compound & symmetry & case & observed & functional & remark & result \\
\hline
CdZr3O & Cmcm, #63 & lattice parameters set to MgZr3O values & - & PET-MAD-S 1.6 (machine-learned potential) & - & bulk modulus 116 GPa \\
CuMn2Se4 & Fd-3m & spins parallel & - & WC & - & largest spin moment on one atom 2.604 μB \\
CoB & Pnma, #62 & biaxially strained by +0.75% in the (100) plane & CoB (Pnma): a = 5.25, b = 3.042, c = 3.956 Å (powder X-ray diffraction, on the paper's own axes); unstrained CoB (Pnma): density 7.25 g/cm³ (291 K) & r2SCAN & - & lattice constant a 5.076 Å; lattice constant b 3.067 Å; lattice constant c 3.915 Å; density 7.600 g/cm³; mean distance to the nearest neighbour 1.955 Å; shortest distance from B to its first shell of neighbours 1.849 Å \\
Mg2ZrTiO6 & R3 & +2.4% biaxial strain in the (11-20) plane & - & r2SCAN & - & hole mass (harmonic mean over directions) 1.932 m_e; energy relative to the unstrained cell 10.85 meV/atom; mean in-plane stress, positive in tension 6.732 GPa \\
CoAgAl6 & R-3, #148 & - & - & HISS+SOC & - & calculated band gap 0.00 eV \\
Ba2CoAuN & P4/mmm & - & - & MACE-MPA-0 (machine-learned potential) & - & volume 24.6 Å³ per atom \\
VSi2C3 & Cmc21, #36 & - & - & PET-OMat-S (machine-learned potential) & - & bulk modulus 189 GPa \\
Br3F & Cmc21, #36 & - & - & r2SCAN+D3(BJ) & - & hole mass (harmonic mean over directions) 2.303 m_e \\
Rb3CrTe4 & I-43m & - & - & r2SCAN & - & net moment 0.12 μB per atom \\
C52H62Si2 & P-1 & - & - & HSE06+D3(BJ) & - & calculated smallest direct gap 0.891 eV \\
LaTlSe2 & R-3m & - & - & PBEsol & - & calculated smallest direct gap 1.976 eV \\
Hf5Au3 & P4/mmm, #123 & +4.5% shear, axes [110] and [001] & - & BEEF-vdW & - & density of states within about 0.2 eV of the Fermi level 0.710 states/eV per atom \\
Mg3STe2 & Imm2, #44 & - & - & PBEsol & - & volume 29.3 Å³ per atom \\
CuAgN2C2O2 & P-1, #2 & ordered P-1 structure with 100% unlike-atom pairs & - & MACE-MPA-0 (machine-learned potential) & doubtful: it includes the strain energy of another functional's geometry & energy of formation 0.23 eV per atom \\
FeO & I4/mmm, #139 & lattice parameters set to FeN values & - & LDA & - & net moment 0.00 μB per atom \\
MgAg2Zn6 & C2/m, #12 & - & - & SevenNet-0 (machine-learned potential) & - & lowest optical phonon at the zone centre (negative if imaginary) 36.81 cm⁻¹ \\
V2Ta3W2C7 & R3m, #160 & - & - & r2SCAN & - & density of states within about 0.4 eV of the Fermi level 0.448 states/eV per atom \\
CuNiO2 & C2/m & spins up-up-down & - & PBEsol & - & mean distance to the nearest neighbour 1.974 Å \\
PtLi8 & I4/mmm, #139 & biaxially strained by -2.4% in the (001) plane & - & PBEsol & - & volume 16.3 Å³ per atom \\
W2NbS6 & P-6m2, #187 & - & - & r2SCAN & - & density of states within about 0.2 eV of the Fermi level 0.301 states/eV per atom \\
SnGe8Si3 & P3m1 & - & - & MS1 & doubtful: it includes the strain energy of another functional's geometry & energy of formation 0.08 eV per atom \\
Sr2CdAg4Ga3 & P-4m2, #115 & - & - & PBEsol & - & calculated band gap 0.00 eV \\
AlSBr & P21/m, #11 & - & - & GW (G0W0@r2SCAN) & - & calculated band gap 5.61 eV \\
BaMn2As2O & P4/mmm & spins up-up-down & - & MS-B86bl & - & density of states within about 0.4 eV of the Fermi level 0.448 states/eV per atom; spin polarisation near the Fermi level -3.71 %; largest spin moment on one atom 3.477 μB; energy relative to the parallel start 5.829 meV per Mn atom \\
RaSrCaFeS6 & F-43m, #216 & spins antiparallel between neighbouring (001) planes & - & HSE06 & - & net moment 0.00 μB per atom \\
KCO2H & Cmcm & - & - & PET-OMat-S (machine-learned potential) & - & volume 14.8 Å³ per atom \\
YLuH2O2S2 & Pm, #6 & biaxially strained by +2.4% in the (001) plane & - & HSE06 & - & calculated smallest direct gap 4.223 eV; hole mass (harmonic mean over directions) 1.047 m_e; median energy of the optical transitions 8.046 eV \\
stannite-type Cu2HgSnSe4 & - & - & band gap 0.17 eV (stannite, 300 K, direct) & HSE06 & - & calculated band gap 0.31 eV \\
Co2Pt & P-3m1 & - & - & rMS-RPBEl & - & density of states within about 0.2 eV of the Fermi level 0.786 states/eV per atom; mean Fermi velocity 4.133 10⁵ m/s; spin polarisation near the Fermi level -60.57 %; largest spin moment on one atom 1.915 μB \\
SrZnGa2 & Cmcm, #63 & - & - & MACE-MPA-0 (machine-learned potential) & - & bulk modulus 39 GPa \\
AgMg5 & I4/mcm, #140 & - & - & PBEsol & - & lowest optical phonon at the zone centre (negative if imaginary) 65.50 cm⁻¹ \\
Cu2TeI6 & R-3, #148 & - & - & PET-MAD-S 1.6+D3(BJ) (machine-learned potential) & - & volume 34.7 Å³ per atom \\